DFT results

Crystal, Symmetry, experiment, Theory, Result
orthorhombic molybdenum trioxide, -, "optical gap 3.0 eV (optical absorption), density 4.7 g/cm³ (given as relative density); MoO3 (orthorhombic alpha-MoO3, Pnma): smallest direct gap 3.2 eV (nanostructure, diffuse reflectance spectroscopy)", HSE06+D3, calculated least direct gap 4.42 eV; calculated band gap with spin-orbit coupling 3.44 eV; density 4.75 g/cm³; energy above competing phases 58 meV/atom
beta′-As2Te3, P21/m, As2Te3 (C2/m): band gap 1.0 eV (298 K), HSE06, calculated least direct gap 0.72 eV
Cu3ZnAl2, #164, -, r²SCAN, density 6.76 g/cm³; energy above competing phases 21 meV/atom; cohesive energy 3.58 eV/atom; states at Fermi level 0.15 per eV per atom
GaNbSi22O48, #1, -, r2SCAN+rVV10, volume 12.5 Å³/atom
AgGa5S8, #111, -, r2SCAN+rVV10, shear modulus 23 GPa; Young's modulus 59 GPa
Y6ZrTe7, #148, -, r2SCAN+rVV10, bulk modulus 67 GPa
SbS2, #12, -, r2SCAN+D4, formation energy -0.25 eV/atom
Nb4VS4, I4/m, -, r²SCAN, formation energy -1.04 eV/atom